Simulation summary

| crystal | symmetry | system | theory | remark | result | experiment |
|---|---|---|---|---|---|---|
| monoclinic C<sub>24</sub>H<sub>20</sub>O<sub>4</sub> | P2<sub>1</sub>/c, No. 14 | under 2 GPa | rVV10 | - | volume 8.2 Å3/atom | C24H20O4 (P21/c) at ambient pressure: volume 9.59 Å³/atom (270 K, diffraction) |
| monoclinic Ba<sub>2</sub>Bi<sub>2</sub>O<sub>5</sub> | P2<sub>1</sub>/c, No. 14 | - | SCAN | - | directional harmonic mean hole mass ⟨1/m<sub>h</sub>*⟩⁻¹ 1.461 m₀ | - |
| tetragonal NaLi<sub>2</sub>WO<sub>4</sub> | I-42m, No. 121 | - | PET-OMat-S (machine-learned potential) | without LO-TO splitting | highest phonon wavenumber at q = 0 (without LO–TO splitting) 755 1/cm | - |
| RaAgSF | P4/nmm | - | hybrid DFT (HSE06) | - | average electron effective mass 0.30 m₀ | - |
| cubic VMnFeMg | P-43m, No. 215 | - | DFT-LDA | doubtful: it includes the strain energy of another functional's geometry | E − E(F-43m ordering) -111.8 meV atom⁻¹ | - |
| rhombohedral Cr<sub>2</sub>InTaO<sub>6</sub> | R3, No. 146 | - | DFT (PBEsol) | - | enthalpy of formation -1.89 eV/atom | - |
| rhombohedral Sc<sub>4</sub>Ag<sub>2</sub>MgAl | R-3m, No. 166 | - | hybrid DFT (HSE06) | - | computed band-gap energy 0.00 eV | - |
| monoclinic CaIn<sub>2</sub>SiO<sub>6</sub> | Cc, No. 9 | - | DFT (PBEsol) | doubtful | directional harmonic mean hole mass ⟨1/m<sub>h</sub>*⟩⁻¹ 2.455 m₀ | - |
| V4Al23 | P63/mmc | - | SevenNet-0 (machine-learned potential) | - | volume 16.1 Å3/atom | - |
| C10H6O6 | C2/c | at 6 GPa | DD-PBE0 | - | computed E<sub>g</sub> (direct) 3.755 eV | - |
| hexagonal MnCN<sub>2</sub> (manganese(II) carbodiimide) | P6<sub>3</sub>/mmc, No. 194 | - | DFT (PBEsol) | not the ground state | compression modulus 84 GPa | - |
| gupeiite (triiron silicide) | - | - | DFT (r2SCAN) | - | stiffness matrix element C12 168.7 GPa; stiffness matrix element C44 130.7 GPa; largest single-site spin moment (m<sub>max</sub>) 2.652 μB; Poisson's ratio ν<sub>H</sub> in the Hill approximation 0.365 | C12 156 GPa (single crystal, 293 K, ultrasonic), C44 135.55 GPa (DO3), ordered moment 2.3 μB (DO3, for Fe, B site, neutron diffraction) |